| compound | space group | case | measured | theory | remark | result |
|---|---|---|---|---|---|---|
| NiAuSn2 | P-3m1 | (11-20) surface plane, 8.3 Å film | - | DFT-PBEsol | doubtful: it includes the strain energy of another functional's geometry | surface formation energy 1.10 J/m^2 |
| TaMoC2 | P-6m2 | (11-20) surface, 8.9 Å film | - | DFT-PBEsol | - | work function φ 4.12 eV |
| GaBi2AlO6 | R3 | - | - | DFT-r2SCAN | - | calculated energy band gap 3.39 eV |
| BaAg2TiSe4 | I222 | - | - | DFT-PBEsol | - | average volume per atom 25.9 Å³ per atom |
| LiTiO2 | P4/mmm | (1 1 0) surface plane, 10.5 Å film | - | DFT-PBE | - | density of states within about 0.2 eV of the Fermi energy 0.279 states/eV per atom |
| HfS2 (hafnium disulphide) | I-42d | Al dopant on a Hf site (AlHf), 25% Al | - | DFT-r2SCAN | - | total spin moment ms of the cell 1 μ_B; maximum atom-resolved spin moment 0.297 μ_B |
| YScPb | I4/mmm | (1 0 0) surface plane, 4.5 Å film | - | DFT-PBE | - | surface formation energy 1.07 J/m^2 |
| W2Co2BP | Pmn21 | (0 1 0) surface plane, 5.8 Å film | - | DFT-PBEsol | - | avg. NN distance rNN 2.196 Å; slab thickness d between the centres of the outermost atoms 5.594 Å; closest atom–atom distance 2.037 Å |
| monoclinic GaAlO3 | - | (1 0 0) surface plane, 17.9 Å film | - | DFT-PBE | - | valence band maximum below the vacuum level 7.07 eV |
| La2IrAgSb2 | R3m | Mg dopant on an Ag site (MgAg), 1 in 4 | - | DFT-PBE | - | energy of substitution 0.79 eV |
| HfZrN2I2 | R3m | two-dimensional structure, 2 layers | - | r2SCAN+rVV10 | doubtful | valence band maximum below the vacuum level 5.21 eV |
| Ge3C | C2/m | Sb dopant on a Ge site (SbGe) (4-fold site), 8.33% Sb | - | DFT-r2SCAN | - | density of states within about 0.4 eV of the Fermi energy 0.137 states/eV per atom |
| TaVN2 | P-6m2 | neutral vanadium vacancy (Vac_{V}), 36-atom cell, from the pure elements | - | MACE-MPA-0 (machine-learned potential) | - | formation energy 1.55 eV |
| SrCaTi2O6 | Fm-3m | - | - | AM05+U | doubtful: the cell and its end members may not have kept one structure | excess enthalpy over a mechanical mixture of Pm-3m SrTiO3 and Pm-3m CaTiO3 2.152 meV atom⁻¹ |
| cubic perovskite rubidium zinc fluoride | - | - | - | DFT-r2SCAN | - | calculated largest Eg near the Fermi energy 4.658 eV; calculated ε(lowest unoccupied) − ε(highest occupied) 4.658 eV |
| BaCu2O2 | I41/amd | - | - | DFT-r2SCAN | - | calculated energy band gap 1.65 eV |
| NbAs | I41md | - | a = 3.452, c = 11.673 Å (tetragonal NbAs-type, 300 K, powder XRD) | DFT-r2SCAN | - | length of lattice vector a 3.458 Å; length of lattice vector c 11.75 Å |
| LiAg | - | (10-10) film, about 8 Å thick, with Cd for the outermost Li | - | DFT-PBE | - | work function φ 4.06 eV |
| LiNiAl2 | Fm-3m | - | - | DFT-PBE | - | density of states within about 0.2 eV of the Fermi energy 0.252 states/eV per atom; mean magnitude of the group velocity on the Fermi surface 9.251 10⁵ m/s |
| W2MoS6 | Cm | - | - | PET-OMat-S+D3(BJ) (machine-learned potential) | - | average volume per atom 17.6 Å³ per atom |
| ordered Zr0.5Ti0.5Si | Pmc21 | (0 1 0) surface plane, 5.2 Å film | - | DFT-PBEsol | doubtful: it includes the strain energy of another functional's geometry | surface formation energy 2.59 J/m^2 |
| TaMoS3Te | P3m1 | P substituting for S (site 3 of 3), 1 in 12 | - | r2SCAN+D3(BJ) | - | density of states within about 0.4 eV of the Fermi energy 0.353 states/eV per atom |
| WMo6 | C2/m | (1 1 0) surface plane, 12.9 Å film | - | EAM (force field) | - | surface formation energy 2.43 J/m^2 |
| ordered Hf0.4Zr0.6N | C2/m | - | - | MACE-MPA-0 (machine-learned potential) | without LO-TO splitting | maximum zone-center phonon frequency (no LO-TO splitting) 481 cm^-1 |